{"compound": "TaMoSe3Te", "space_group": "Cm", "method": "r²SCAN+rVV10", "average volume per atom [Å³/atom]": 22.9}
{"compound": "MgZnSe2", "space_group": "I-42d", "method": "r²SCAN", "average volume per atom [Å³/atom]": 24.4}
{"compound": "Sn6Te4S5", "space_group": "P1", "method": "r²SCAN+rVV10", "average volume per atom [Å³/atom]": 27.3}
{"compound": "Na2Te2AsPO10", "space_group": "P1", "method": "r²SCAN", "average volume per atom [Å³/atom]": 13.7}
{"compound": "orthorhombic Ge2N2O", "space_group": "Cmc2_1", "method": "LDA", "average volume per atom [Å³/atom]": 13.6, "measured": "volume 13.68 Å³/atom (diffraction)"}
{"compound": "tetragonal MnSn2", "space_group": "I4/mcm", "method": "MACE-MPA-0 (machine-learned potential)", "average volume per atom [Å³/atom]": 20.2, "measured": "volume 19.94 Å³/atom (157 K, diffraction)"}
{"compound": "tetragonal Ca5Mg", "space_group": "P4/mmm", "method": "MEAM (force field)", "average volume per atom [Å³/atom]": 39.1}
{"compound": "Sr6SSe3Te2", "space_group": "C2/m", "method": "GGA-PBEsol", "average volume per atom [Å³/atom]": 31.3}
{"compound": "orthorhombic CaGa2Sn", "space_group": "Pnma", "method": "PET-OMAD-S (machine-learned potential)", "average volume per atom [Å³/atom]": 22.9}
{"compound": "monoclinic LaY5N6", "space_group": "C2/m", "method": "GGA-PBEsol", "average volume per atom [Å³/atom]": 15.0}
{"compound": "triclinic BTeS", "space_group": "P-1", "method": "LDA", "average volume per atom [Å³/atom]": 23.7}
{"compound": "orthorhombic GdPd2GaSi2", "space_group": "Cmmm", "method": "r²SCAN", "average volume per atom [Å³/atom]": 16.6}
{"compound": "triclinic ZrSe2Br2", "space_group": "P-1", "method": "PET-MAD-S 1.6+D3(BJ) (machine-learned potential)", "average volume per atom [Å³/atom]": 27.8}
{"compound": "orthorhombic Ir2Ni10CuAu3", "space_group": "Pmmm", "method": "SevenNet-l3i5 (machine-learned potential)", "average volume per atom [Å³/atom]": 12.8}
{"compound": "LuNiPb", "space_group": "P-62m", "method": "r²SCAN", "average volume per atom [Å³/atom]": 19.8}
{"compound": "monoclinic In5GaAs2Sb4", "space_group": "Cm", "method": "N12", "average volume per atom [Å³/atom]": 31.5}
{"compound": "orthorhombic LaAlO3", "space_group": "Imma", "method": "r²SCAN", "average volume per atom [Å³/atom]": 10.9, "measured": "LaAlO3 (Pm-3m): volume 11.11 Å³/atom (diffraction)"}
{"compound": "rhombohedral Sn2S3", "space_group": "R-3", "method": "r²SCAN+rVV10", "average volume per atom [Å³/atom]": 25.0, "measured": "Sn2S3 (Pnma): volume 23.28 Å³/atom (diffraction)"}
{"compound": "monoclinic Hf3Ti2TaN6", "space_group": "C2/m", "method": "r²SCAN", "average volume per atom [Å³/atom]": 10.8}
{"compound": "triclinic Zn3Cd3S4Se2", "space_group": "P1", "method": "GGA-PBEsol", "average volume per atom [Å³/atom]": 22.9}
{"compound": "Pb3SnS4", "space_group": "R-3m", "method": "PET-MAD-S 1.6 (machine-learned potential)", "average volume per atom [Å³/atom]": 26.3}
{"compound": "orthorhombic Hf3TiC4", "space_group": "Cmce", "method": "r²SCAN", "average volume per atom [Å³/atom]": 12.6}
{"compound": "monoclinic La2PdNiCu", "space_group": "P2_1/m", "method": "r²SCAN", "average volume per atom [Å³/atom]": 21.8}
{"compound": "orthorhombic V16ON", "space_group": "Cmmm", "method": "GAM", "average volume per atom [Å³/atom]": 12.7}
{"compound": "PrAgSb2", "space_group": "P4/nmm", "method": "MACE-MPA-0 (machine-learned potential)", "average volume per atom [Å³/atom]": 26.4}
{"compound": "hexagonal K6AsBi", "space_group": "P-6m2", "method": "GGA-PBEsol", "average volume per atom [Å³/atom]": 39.9}
{"compound": "monoclinic Ca4SnGeTe6", "space_group": "C2/m", "method": "HSE06", "average volume per atom [Å³/atom]": 31.6}
{"compound": "orthorhombic Ta4NbW3Ir2", "space_group": "Amm2", "method": "MACE-MPA-0 (machine-learned potential)", "average volume per atom [Å³/atom]": 16.7}
{"compound": "TeS2", "space_group": "C2", "method": "r²SCAN+D3(BJ)", "remark": "doubtful: it relaxed to a cell whose proportions differ from the given one's by over 8%", "average volume per atom [Å³/atom]": 27.1}
{"compound": "BaYAgTe3", "space_group": "Cmcm", "method": "rMS-RPBEl", "average volume per atom [Å³/atom]": 33.3, "measured": "volume 31.42 Å³/atom (diffraction)"}
{"compound": "rhombohedral ZnInAsSe", "space_group": "R3m", "method": "r²SCAN", "average volume per atom [Å³/atom]": 25.8}
{"compound": "orthorhombic V4Ni2Pd", "space_group": "Cmmm", "method": "r²SCAN+rVV10", "average volume per atom [Å³/atom]": 12.6}